First-principles data

With DFT-PBEsol, we obtain for ScHfZr₂N (P4/mmm, no. 123) a cell volume per atom of 18.2 Å^3/atom.
Calculations on KLi₂Bi (Pmmn, no. 59) with DFT-PBEsol yield a cell volume per atom of 28.2 Å^3/atom.
Calculations on CsNa2Sb (Fm-3m) with SCAN yield a cell volume per atom of 32.6 Å^3/atom.
Calculations on AgAlSe2 (P3m1) (+1.5% uniaxial strain along [1-100]) with PBEsol+D3(BJ) yield a cell volume per atom of 20.3 Å^3/atom. Experimentally, unstrained AgAlSe2 (I-42d) has a volume of 23.83 Å³/atom (diffraction).
Calculations on periclase (magnesium oxide) (biaxially strained by +2.4% in the (110) plane) with BEEF-vdW yield a cell volume per atom of 10.1 Å^3/atom. When unstrained MgO (Fm-3m) is measured, the volume is 9.34 Å³/atom (diffraction).
With DFT (LDA), we obtain for Pb5S4Se (C2/m) a cell volume per atom of 25.0 Å^3/atom.
Calculations on K2Na2MgZn3P4 (Fmm2) with PBEsol+U yield a cell volume per atom of 20.9 Å^3/atom.
With MACE-MPA-0+D3(BJ) (machine-learned potential), we obtain for BeCd₂O₃ (Imm2, no. 44) (biaxially strained by -2.4% in the (001) plane) a cell volume per atom of 12.2 Å^3/atom.
With GAM, we obtain for VCrB2 (Amm2) a cell volume per atom of 8.3 Å^3/atom.
With DFT-r2SCAN, we obtain for MgLi₂SnS₄ (I4̄2m, no. 121) a cell volume per atom of 22.1 Å^3/atom.
Calculations on Mg2NiO3 (Immm) (-0.5% uniaxial strain along [100]) with OFR2 yield a cell volume per atom of 9.1 Å^3/atom.
Calculations on CaMgZn₂Bi₂N₆ (P1, no. 1) with r2SCANh+SOC yield a cell volume per atom of 14.8 Å^3/atom.
With r2SCAN+D3(BJ), we obtain for HgB₂Si₈N₈ (P3̄m1, no. 164) a cell volume per atom of 18.7 Å^3/atom.
With HSE06+D3, we obtain for GaBrI2 (P-1) (at 2 GPa) a cell volume per atom of 34.4 Å^3/atom.
With BEEF-vdW, we obtain for Ba4Pt2ZnCuSb4 (Imm2) (-3% uniaxial strain along [001]) a cell volume per atom of 30.7 Å^3/atom.
Calculations on Mg₃AlGaSe₆ (R3m, no. 160) with OFR2 yield a cell volume per atom of 24.0 Å^3/atom.
Calculations on Ti₄Si₃Pt (Cmmm, no. 65) with PET-MAD-S 1.6 (machine-learned potential) yield a cell volume per atom of 14.4 Å^3/atom.
Calculations on rhombohedral Ba₂BiSbO₆ with DFT-PBEsol yield a cell volume per atom of 15.6 Å^3/atom. In experiments on it, the volume is 15.66 Å³/atom (diffraction).
Calculations on zinc-blende aluminum nitride (-1% uniaxial strain parallel to [110]) with optB88-vdW yield a cell volume per atom of 10.5 Å^3/atom. In experiments on unstrained AlN (P63mc), the volume is 10.43 Å³/atom (diffraction).
With BEEF-vdW, we obtain for molybdenum triiodide (MoI₃) (C2/m, no. 12) a cell volume per atom of 40.1 Å^3/atom.
Calculations on PdNiGe (P4/nmm, no. 129) (biaxially strained by +0.75% in the (110) plane) with DFT-r2SCAN yield a cell volume per atom of 13.6 Å^3/atom.
With DFT-r2SCAN, we obtain for ordered Ba₀.₅Ca₀.₅S (R3̄m, no. 166) (biaxially strained by +0.8% in the (0001) plane) a cell volume per atom of 28.1 Å^3/atom.
With WC, we obtain for BaCuTe₂ (I4̄m2, no. 119) a cell volume per atom of 29.2 Å^3/atom.
Calculations on rock-salt CaSe (Fm-3m) with PET-OMat-S (machine-learned potential) yield a cell volume per atom of 26.6 Å^3/atom.